First-principles data

At the PBE0@PBE level, a neutral O vacancy (6-fold site) in Na6MgO4 (P63mc) (44-atom cell) shows a calculated largest gap near EF of 2.234 eV and a calculated HOMO-LUMO energy gap ΔEHL of 1.625 eV. At the PBEsol0 level, the molybdenum tungsten telluride MoWTe4 (P-1, no. 2) shows a calculated largest gap near EF of 1.897 eV and a calculated HOMO-LUMO energy gap ΔEHL of 1.897 eV. According to LDA, the gallium aluminum nitride Ga5AlN6 (R3, no. 146) has a calculated largest gap near EF of 2.411 eV and a calculated HOMO-LUMO energy gap ΔEHL of 2.411 eV. According to PBE+D4, a neutral In vacancy (site 1 of 2) in In2GaAlO6 (R3) (40-atom cell) has a calculated largest gap near EF of 2.055 eV and a calculated HOMO-LUMO energy gap ΔEHL of 0.000 eV. At the HSE06 level, the point defect Cl(S) (site 1 of 5) in a sheet of titanium tin sulfide TiSn4S10 (Cl doping level: 5%) shows a calculated largest gap near EF of 1.376 eV and a calculated HOMO-LUMO energy gap ΔEHL of 0.000 eV. In the lab, Mg0.5Zn0.5O (alloy) shows a band gap of 4.5 eV (film). At the HSEsol level, the point defect Ag(Zn) in magnesium zinc oxide MgZnO2 (Pmc2_1, no. 26) (1/8 substitution) shows a calculated largest gap near EF of 1.984 eV, a calculated HOMO-LUMO energy gap ΔEHL of 1.047 eV, a total spin moment ms of the cell of 1 μB and a largest atomic spin magnetic moment of 0.399 μB. In experiments on undoped MgLiN (alloy, Fm-3m), the band gap is 3.3 eV. According to PBE, the neutral point defect Li(i) in magnesium lithium nitride MgLiN (Imm2, no. 44) (24-atom supercell at -2.4% (110) epitaxial strain) has a calculated largest gap near EF of 2.394 eV and a calculated HOMO-LUMO energy gap ΔEHL of 0.000 eV. According to PBE, the point defect F(O) (site 1 of 4) in Ruddlesden–Popper Li2SrNb2O7 (Cmcm, no. 63) (1/14 substitution) has a calculated largest gap near EF of 1.966 eV and a calculated HOMO-LUMO energy gap ΔEHL of 0.000 eV. According to PBE+D3(BJ), the point defect Cl(Se) (site 4 of 5) in W4Se5Te3 (Cm, no. 8) (1/10 substitution) has a calculated largest gap near EF of 0.564 eV and a calculated HOMO-LUMO energy gap ΔEHL of 0.000 eV. At the LDA level, CdHg3I3Br5 (Pmm2, no. 25) shows a calculated largest gap near EF of 0.936 eV and a calculated HOMO-LUMO energy gap ΔEHL of 0.936 eV. According to HSE06@PBE, KLiNb2O6 (P1) has a calculated largest gap near EF of 5.974 eV and a calculated HOMO-LUMO energy gap ΔEHL of 5.974 eV. According to PBEsol0, Se substituting for As (site 3 of 5) in Al8P3As5 (Cm) (1 in 10) has a calculated largest gap near EF of 1.867 eV and a calculated HOMO-LUMO energy gap ΔEHL of 0.000 eV. In the lab, undoped ZnS (8H, P63mc) shows a band gap of 3.83 eV. At the r²SCAN level, Cl substituting for S (site 4 of 4) in 8H-ZnS (P63mc) (1 in 24) shows a calculated largest gap near EF of 2.234 eV and a calculated HOMO-LUMO energy gap ΔEHL of 0.000 eV. At the PBEsol level, the point defect Si(Ga) (site 2 of 2) in gallium aluminum arsenide Ga2Al3As5 (Cm, no. 8) (1/6 substitution) shows a calculated largest gap near EF of 0.574 eV and a calculated HOMO-LUMO energy gap ΔEHL of 0.000 eV. Experimentally, undoped AlPO4 (phase not stated) has an optical gap of 8.1 eV. At the HSE06@PBE level, the point defect B(Al) in aluminium orthophosphate (I-4, no. 82) (1/5 substitution) shows a calculated largest gap near EF of 7.817 eV and a calculated HOMO-LUMO energy gap ΔEHL of 7.817 eV. At the PBE+D3(BJ) level, S substituting for Se (3-fold site) in Bi3Te2Se (P3m1) (12.5% S) shows a calculated largest gap near EF of 0.270 eV and a calculated HOMO-LUMO energy gap ΔEHL of 0.270 eV. According to LDA, the neutral point defect v(Sb) in K2SbNbO6 (Pmm2, no. 25) (simulation box of 40 atoms) (remark: doubtful) has a calculated largest gap near EF of 1.414 eV. At the non-SCC DFTB+LJ (tight binding) level, the point defect F(C) in a sheet of carbon (1/32 substitution) shows a calculated largest gap near EF of 0.365 eV and a calculated HOMO-LUMO energy gap ΔEHL of 0.000 eV. At the PBE level, the indium gallium aluminum arsenide InGa2Al2As5 (R3m, no. 160) shows a calculated largest gap near EF of 0.411 eV and a calculated HOMO-LUMO energy gap ΔEHL of 0.411 eV. At the HSEsol level, a neutral Ge-on-Si antisite (site 1 of 2) in SnSi7Ge8 (I-4m2) (32-atom cell) shows a calculated largest gap near EF of 0.882 eV and a calculated HOMO-LUMO energy gap ΔEHL of 0.882 eV. At the HSE06 level, the neutral point defect Sb(P) in Al2PSb (P3m1, no. 156) (simulation box of 36 atoms) shows a calculated largest gap near EF of 1.160 eV and a calculated HOMO-LUMO energy gap ΔEHL of 1.160 eV. According to PBE+D3, Te substituting for Br in Cs2IBr (I4/mmm) (under -0.8% of biaxial strain in the (001) plane, 1 in 8) has a calculated largest gap near EF of 3.309 eV and a calculated HOMO-LUMO energy gap ΔEHL of 0.000 eV. In the lab, LiInO2 (I41/amd) shows an optical gap of 4.0 eV (from a Tauc plot, at an unstated temperature, by diffuse reflectance, on a powder). At the PBEsol level, the neutral point defect v(O) in tetragonal lithium indate (32-atom supercell at +1.2% (001) epitaxial strain) shows a calculated largest gap near EF of 0.687 eV and a calculated HOMO-LUMO energy gap ΔEHL of 0.687 eV. According to PBE, the cesium manganese nickel iodide Cs2MnNiI6 (P-3m1, no. 164) (remark: doubtful) has a calculated largest gap near EF of 0.834 eV. According to HSE06+D3(BJ)-ATM, the neutral point defect In(Sc) (site 2 of 3) in indium scandium nitride InSc3N4 (Pmm2, no. 25) (simulation box of 32 atoms) has a calculated largest gap near EF of 2.336 eV and a calculated HOMO-LUMO energy gap ΔEHL of 2.336 eV. At the HSE06@PBE level, the point defect N(O) (site 2 of 4) in MgCdS2O8 (Amm2, no. 38) (N doping level: 6.25%) (remark: doubtful) shows a calculated largest gap near EF of 2.973 eV. According to HSE06, the neutral point defect Al(P) (site 2 of 2) in Al8P4Sb3As (R3m, no. 160) (simulation box of 32 atoms) has a calculated largest gap near EF of 0.718 eV, a calculated HOMO-LUMO energy gap ΔEHL of 0.000 eV and a largest atomic spin magnetic moment of 0.000 μB. At the HSE06 level, a neutral H interstitial in Ca2Ti2MnO8 (C2/m) (26-atom cell) (remark: doubtful) shows a calculated largest gap near EF of 1.669 eV. At the PBEsol level, GeSi5N8 (Pm, no. 6) shows a calculated largest gap near EF of 3.995 eV and a calculated HOMO-LUMO energy gap ΔEHL of 3.995 eV. Experiment gives MnS (α, Fm-3m) an ordered moment of 5 μB (for Mn, 4.2 K). At the HSE06 level, manganous sulfide (R-3m, no. 166) shows a calculated largest gap near EF of 2.609 eV, a calculated HOMO-LUMO energy gap ΔEHL of 2.609 eV and a largest atomic spin magnetic moment of 4.384 μB. In the lab, GaP0.5As0.5 (alloy, F-43m) shows a band gap of 2.05 eV. At the HSE06@PBE level, CuPt-ordered Ga2PAs shows a calculated largest gap near EF of 1.000 eV and a calculated HOMO-LUMO energy gap ΔEHL of 1.000 eV. At the LDA level, the neutral point defect Zn(Te) (next to 4 Zn) in MgZn4Se3Te2 (Cm, no. 8) (simulation box of 30 atoms) shows a calculated largest gap near EF of 0.657 eV and a calculated HOMO-LUMO energy gap ΔEHL of 0.657 eV.